At the r2SCAN level, BrInSb2Se4 (C2/m, monoclinic) shows a lattice constant a of 21.308 Å, a cell length b of 4.022 Å, a lattice constant c of 12.336 Å and an angle between the a and c axes of 119.38 degrees. In the lab, it shows a = 20.772, b = 4.002, c = 11.939 Å (293 K, X-ray diffraction, on the paper's own axes).
According to HSE06+D3, BiTaO4 (Pnna) has a lattice constant a of 5.605 Å, a cell length b of 11.677 Å and a lattice constant c of 4.933 Å. Experiment gives BiTaO4 (Pnna) a = 5.638, b = 11.773, c = 4.961 Å (diffraction, on the paper's own axes).